Computed values

When Cs2Hg3Hf2S8 (P-1) is calculated with MACE-MPA-0 (machine-learned potential), the shear modulus (Hill average) is 5.92 GPa, the Young's modulus (Hill average) is 14.86 GPa, the Poisson's ratio (Hill average) is 0.256, the longitudinal speed of sound in a polycrystal is 1.883 km/s, the transverse speed of sound in a polycrystal is 1.078 km/s and the elastic Debye temperature is 112.1 K.

We ran PBE0 on GeSi3 (R3m, #160) (+1.6% biaxial strain in the (0001) plane, other dimensions held) and found that its calculated band gap is 1.69 eV.

We ran PET-OMat-S (machine-learned potential) on SrNiGe3 (I4mm, #107) and found that its shear modulus (Hill average) is 35.11 GPa, its Young's modulus (Hill average) is 90.69 GPa, its elastic constant C11 is 107.7 GPa, its elastic constant C12 is 56.24 GPa, its elastic constant C13 is 51.48 GPa and its elastic constant C33 is 119.2 GPa.

We ran PET-OMAD-S (machine-learned potential) on CdBeSe2 (Cm) and found that its bulk modulus is 61 GPa.

When LuInN2 (I4_1/amd, #141) is calculated with r2SCAN (remark: doubtful), the hole mass (harmonic mean over directions) is 0.449 m_e.

When Bi2CrInO6 (R3, #146) is calculated with HSE06, the calculated band gap is 3.11 eV.

When theta-Al2O3 (C2/m, #12) (+2% biaxial strain in the (001) plane) is calculated with PET-MAD-S 1.6 (machine-learned potential), the volume is 9.7 Å³/atom. As measured, unstrained Al2O3 (C2/m) has a volume of 9.37 Å³/atom (diffraction).

We ran PBEsol on W2Cr3Fe (Amm2, #38) and found that its volume is 12.7 Å³/atom.

When CaAuLiGe2 (I-4m2) is calculated with PET-OMat-S (machine-learned potential) (remark: without LO-TO splitting), the top optical phonon is 351 cm-1.

We ran rev-vdW-DF2 on Ti4AgAl3 (Pmmm, #47) and found that its density of states within about 0.2 eV of the Fermi level is 1.016 states/eV per atom.

We ran r2SCAN on Nb3In (Pm-3n, #223) and found that its lattice constant a is 5.309 Å, its density is 8.733 g/cm³, its mean distance to the nearest neighbour is 2.733 Å, its shortest distance from In to its first shell of neighbours is 2.968 Å and its longest distance from In to its first shell of neighbours is 2.968 Å. When Nb3In (Pm-3n) is measured, a = 5.3 Å (A15).

We ran PET-OMat-S (machine-learned potential) on IrPdCuGa (F-43m) and found that its volume is 13.9 Å³/atom.

When Cd3TeS2 (C2, #5) is calculated with DD-r2SCANH, the calculated smallest direct gap is 1.638 eV.

When ZrTi2S5Se (Cm, #8) is calculated with rVV10, the lowest optical phonon at the zone centre (negative if imaginary) is 29.84 cm⁻¹.

When SrAgBi (P6_3/mmc, #194) is calculated with LDA (remark: without LO-TO splitting), the top optical phonon is 146 cm-1.

We ran AM05 on BaPt2Cu2 (I4/mmm, #139) and found that its density of states within about 0.2 eV of the Fermi level is 0.396 states/eV per atom.

When AgAuInBS4 (I-4, #82) is calculated with rSCAN (remark: doubtful: it includes the strain energy of another functional's geometry), the energy of formation is -0.37 eV/atom.

We ran SCAN+rVV10 on GeSi5 (P3m1, #156) (-2.25% biaxial strain in the (0001) plane) and found that its energy relative to the unstrained cell is 15.76 meV/atom and its mean in-plane stress, positive in tension is -5.623 GPa.

When MgZn3S4 (P-43m, #215) (-4.5% biaxial strain in the (001) plane) is calculated with evGW0@PBEsol, the calculated band gap is 3.76 eV. In the lab, Zn0.75Mg0.25S (alloy, P63mc) shows a band gap of 3.95 eV (film, 300 K, optical transmission).

We ran r2SCAN on RhGa3 (Pm-3m, #221) and found that its density of states within about 0.2 eV of the Fermi level is 0.563 states/eV per atom.

We ran r2SCAN on Sn2SeTe (P4/nmm, #129) (on the lattice of Pb2SeTe) and found that its mean distance to the nearest neighbour is 2.881 Å and its mean distance from the Sn site to its 6 nearest neighbours is 3.186 Å.

When Na2HfSeO6 (R-3, #148) is calculated with RPA@r2SCAN, the energy of formation is -2.02 eV/atom.

We ran WC on CsRbK2I4 (P2/m, #10) and found that its calculated smallest direct gap is 4.054 eV.

We ran PBEsol on Zr4ZnSn (I422, #97) and found that its phonon-limited resistivity at 300 K is 59.8 μΩ cm.